Q: What does r²SCAN give for Mg4Hf4Sb3As (space group Amm2)?
A: The cell volume per atom is 22.3 Å3/atom.

Task: estimate the HSE06 result for La5As4Bi (space group R-3m, no. 166) (remark: doubtful: it includes the strain energy of another functional's geometry).
Answer: formation enthalpy -1.70 eV/atom

Task: estimate the HSE06+D3 result for an ultrathin sheet of PdSe6I2 (space group P-1, no. 2) (3-layer stack).
Answer: IP 6.20 eV

Q: What does r²SCAN give for hcp Au(11-20) surface (space group P6_3/mmc, no. 194) (film thickness 8.5 Å) (remark: doubtful)?
A: The γ_surf is 0.95 J/m2.
In the lab, Au (Fm-3m) shows a mean surface energy of 1.4 J/m² (solid-vapor).

Q: What does optB88-vdW give for Ag substituting for Ru in CsCl-type RuSi (space group Pm-3m) (1 in 16) (remark: doubtful: it includes the strain energy of another functional's geometry)?
A: The substitutional energy is 3.56 eV.

Q: What does PBEsol give for AgBO2(110) surface (space group I-42d, no. 122) (film thickness 14.8 Å)?
A: The calculated lowest direct bandgap is 1.370 eV.

Q: What does SevenNet-l3i5 (machine-learned potential) give for HgZn3S2Te2 (space group Cm, no. 8)?
A: The cell volume per atom is 26.5 Å3/atom.

Task: estimate the PBEsol result for In2S2Se (space group R-3m, no. 166).
Answer: electron band mass 0.23 m_0

Q: What does r²SCAN give for BaSr3Ir2O9 (space group P-3m1, no. 164)?
A: The cell volume per atom is 15.6 Å3/atom.

Task: estimate the r2SCAN+D3(BJ)-ATM result for Mg2LaAu4Zn(11-20) surface (space group R-3m, no. 166) (film thickness 4.5 Å).
Answer: calculated band gap 0.00 eV

Q: What does HSE06 give for a substitutional vanadium impurity at the silicon site in Li2CdSiS4 (space group I-4, no. 82) (on 1 of 4 sublattice sites)?
A: The calculated energy of the lowest unoccupied state relative to the highest occupied state is 1.920 eV, the total magnetic moment per cell is 1 μB and the maximum local spin moment is 0.975 μB.

Task: estimate the PBEsol result for a substitutional indium impurity at the germanium site (next to 2 Ir and 2 Ni) in La2Ni3IrGe4 (space group Cmm2, no. 35) (on 1 of 12 sublattice sites).
Answer: near-Fermi-level density of states (DOS, window half-width ≈ 0.4 eV) 0.686 states/eV per atom

Q: What does vdW-DF3-opt2 give for Ba3SrCa2 (space group P4/mmm, no. 123)?
A: The near-Fermi-level density of states (DOS, window half-width ≈ 0.2 eV) is 1.661 states/eV per atom.

Task: estimate the MACE-MPA-0 (machine-learned potential) result for Hf2B3C (space group Imm2, no. 44).
Answer: Debye temperature from elastic constants 626.0 K

Task: estimate the LDA result for neutral arsenic on the aluminum site in GaAl2BAs4 (space group Pmm2, no. 25) (pure-element reservoirs, 64-atom supercell) (remark: doubtful: it includes the strain energy of another functional's geometry).
Answer: defect formation enthalpy ΔH_f 2.45 eV

Q: What does r2SCAN+SOC give for a neutral molybdenum-site vacancy (site 1 of 3) in NbW6Mo5 (space group Immm, no. 71) (supercell of 24 atoms)?
A: The near-Fermi-level density of states (DOS, window half-width ≈ 0.4 eV) is 0.498 states/eV per atom.

Task: estimate the PBEsol result for a neutral copper-site vacancy (site 7 of 7) in RhAuCu14 (space group Amm2, no. 38) (supercell of 48 atoms).
Answer: near-Fermi-level density of states (DOS, window half-width ≈ 0.4 eV) 0.401 states/eV per atom

Task: estimate the r²SCAN result for Mg4La4ZnCd3In4 (space group P-43m, no. 215).
Answer: density 6.112 g cm⁻³, average nearest-neighbor distance 3.193 angstrom, unit-cell parameter a 7.438 angstrom, mean interatomic distance between zinc and its 8 nearest neighbouring atoms 3.179 angstrom and mean interatomic distance between cadmium and its 8 nearest neighbouring atoms 3.235 angstrom

Q: What does r2SCAN+D3(BJ) give for 3R-NbSe2 (space group R3m, no. 160)?
A: The cell volume per atom is 22.0 Å3/atom.
Measurements on it find a volume of 21.62 Å³/atom (diffraction).

Task: estimate the HLE16 result for Sn substituting for Al in AgAlSiS4 (space group I-4) (1 in 5).
Answer: total magnetic moment per cell 0.996 μB and maximum local spin moment 0.214 μB

Task: estimate the PBEsol result for a substitutional ruthenium impurity at the cobalt site in Fe6CoNi5 (space group P4/mmm, no. 123) (on 1 of 4 sublattice sites).
Answer: near-Fermi-level density of states (DOS, window half-width ≈ 0.4 eV) 0.994 states/eV per atom, spin polarisation in the vicinity of the Fermi level -11.29 %, total magnetic moment per cell 74.79 μB and maximum local spin moment 2.598 μB

Task: estimate the SCAN+rVV10 result for Mo2CoNi (space group I4/mmm, no. 139) (remark: doubtful: it includes the strain energy of another functional's geometry).
Answer: formation enthalpy 0.04 eV/atom

Task: estimate the r²SCAN result for LaAgCuGe2(100) surface (space group I-4m2, no. 119) (film thickness 4.3 Å).
Answer: γ_surf 1.18 J/m2

Q: What does RPA@r2SCAN give for NaLi3O4 (space group Cm, no. 8)?
A: The formation enthalpy is -1.44 eV/atom.

Task: estimate the LDA result for MgInSnBi(110) surface (space group P4mm, no. 99) (film thickness 12.2 Å).
Answer: near-Fermi-level density of states (DOS, window half-width ≈ 0.2 eV) 0.469 states/eV per atom

Task: estimate the LDA result for the (010) surface of Y4CuIn (space group P21/m) (3.5 Å film).
Answer: calculated band gap 0.00 eV

Task: estimate the PBEsol result for U4ReOsAl6 (space group P-3m1, no. 164) (remark: doubtful: the cell and its end members may not have kept one structure).
Answer: U2OsAl3–U2ReAl3 mixing energy (P63/mmc endmembers as reference) 1.081 meV/atom

Q: What does PBEsol give for a substitutional silver impurity at the tungsten site in alpha-WP2 (16.7% Ag doping)?
A: The near-Fermi-level density of states (DOS, window half-width ≈ 0.4 eV) is 0.343 states/eV per atom.

Task: estimate the PBEsol+DMFT result for a substitutional copper impurity at the magnesium site in Mg2GaPN4 (space group Pmn2_1, no. 31) (25% Cu doping).
Answer: maximum long-time d-shell magnetic moment in the paramagnetic phase 0.911 μB and highest instantaneous on-site magnetic moment of the d electrons 0.970 μB

Task: estimate the PBEsol+SOC result for UPAs(100) surface (space group P4/nmm, no. 129) (film thickness 7.6 Å) (remark: doubtful).
Answer: near-Fermi-level density of states (DOS, window half-width ≈ 0.2 eV) 1.826 states/eV per atom, maximum local spin moment 0.959 μB and maximum on-site orbital magnetic moment (absolute value) 1.182 μB

Q: What does optB88-vdW give for HfZr2NbTe8 (space group P-1, no. 2)?
A: The near-Fermi-level density of states (DOS, window half-width ≈ 0.4 eV) is 0.467 states/eV per atom.

Task: estimate the HSE06 result for Ni3Ag3Sn2(11-20) surface (space group R-3m, no. 166) (film thickness 8.7 Å) (remark: doubtful: it includes the strain energy of another functional's geometry).
Answer: γ_surf 1.03 J/m2